Simulation summary

cubic germanium diselenide (space group Fd-3m, no. 227) by HSE → calculated minimum direct energy gap 0.43 eV; vs experimental value: GeSe2 (P21/c): band gap = 2.5 eV (crystalline)
spinel cadmium chromite(100) (space group Fd-3m, no. 227) by r²SCAN+U (remark: may be polar) → surface energy per unit area 1.71 J/m²
triclinic Sr₂Sc₂(B₂O₅)(BO₃)₂(102) (space group P-1, no. 2) by r²SCAN → ionization potential 5.81 eV
monoclinic NiTi₂O₂(PO₄)₂ (space group P2₁/c, no. 14) by Boltzmann equation in r²SCAN+U (remark: without scattering by spins) → κL,max/κL,min at room temperature from the r²SCAN+U phonon BTE 1.27, minimum over directions of the lattice thermal conductivity κl at room temperature from Boltzmann transport using r2SCAN with a Hubbard U correction 5.47 W m⁻¹ K⁻¹, Tr(κph)/3 at room temperature from the phonon Boltzmann equation at the r2SCAN+U level 6.06 W m⁻¹ K⁻¹, r2SCAN+U direction-averaged lattice thermal conductivity κL for 20 nm grains at room temperature 2.83 W m⁻¹ K⁻¹
tetragonal Mg₂CdZnS₄ (space group I-42m, no. 121) by HSE → calculated band gap Eg 3.47 eV
cubic Mg₃ZnO₄ (space group Pm-3m, no. 221) by HSE → calculated minimum direct energy gap 5.37 eV
orthorhombic KNaSe (space group Pnma, no. 62) by vdW-DF-cx → atomic volume 28.1 Å³/atom; vs experimental value: volume = 28.00 Å³/atom (diffraction)
ε-Ag2V4O11 (space group C2/m) by phonons at Γ and the response to a field (r²SCAN) → static permittivity entered in the AMSET transport calculation 33.7, effective polar-optical-phonon (POP) energy 52 meV
orthorhombic BaPd₂Zn₂ (space group Fddd, no. 70) by phonons alone in r²SCAN, at 300 K → electron mean free path λ at room temperature (r2SCAN, with any SOC correction) 5.8 nm, intrinsic (phonon-limited) resistivity ρ at room temperature 41.86 μΩ cm
tetragonal SrLaBi (space group I4/mmm, no. 139) by r²SCAN+rVV10 → heat of formation -0.94 eV/atom
CaCu5-type YCu₅ by r²SCAN → net spin moment 0.00 μB/atom
triclinic Fe₄Ni₃(221) (space group P-1, no. 2) by r²SCAN → workfunction 4.89 eV
Tl3AgTe2 (space group P21/c) by r²SCAN's bands fitted to HSE06's (with spin-orbit coupling) → band-gap energy of the bands employed, from HSE06 with spin-orbit coupling (SOC) 0.70 eV
K2Hg3F8 (space group C2/m) by HSE → calculated minimum direct energy gap 3.85 eV
Ba4Cu2O7 (space group P21/c) by strained cells' levels (r²SCAN, without spin-orbit coupling) → hole deformation potential 1.5 eV
monoclinic Ba₂Ag₂Sn(021) (space group C2/c, no. 15) by r²SCAN+rVV10 → surface energy per unit area 0.73 J/m²
LaRhPdGe2 (space group P4/nmm) by r²SCAN → density 8.63 g/cm³, ΔE vs. competing phases 2 meV/atom, E_coh per atom 5.17 eV/atom, electronic DOS g(EF) 0.41 per eV per atom
hexagonal Laves phase TaFe₂ by r²SCAN → bulk elastic modulus 194 GPa
Mg2Ni2Sn (space group Immm) by r²SCAN+rVV10 → unscreened plasma frequency along a 6.63 eV, ωp,b 4.00 eV, plasma frequency along the c axis 4.33 eV, ħω_p (largest principal component) 6.63 eV
orthorhombic dicalcium silicide by r²SCAN+rVV10 → net spin moment 0.00 μB/atom
hexagonal ScNi₆Ge₆ (space group P6/mmm, no. 191) by r²SCAN → ω_max(Γ) without LO-TO splitting 341 cm-1, frequency of the lowest-lying optical mode 16 cm-1, ν(Sc) for oscillation in unison with its own images 217 cm-1
Y2Co17 (space group R-3m) by r²SCAN → density 8.20 g/cm³, ΔE vs. competing phases 0 meV/atom, E_coh per atom 4.71 eV/atom, electronic DOS g(EF) 0.92 per eV per atom; vs experimental value: Y2Co17 (Th2Ni17 type, P63/mmc): density = 8.003 g/cm³ (X-ray density)
hexagonal indium monotelluride (space group P6₃/mmc, no. 194) by r²SCAN+rVV10 → heat of formation -0.44 eV/atom; vs experimental value: InTe (I4/mcm): formation enthalpy = -17.2 kcal/mol (298 K)
YSbO4 (space group P-1) by r²SCAN → heat of formation -2.62 eV/atom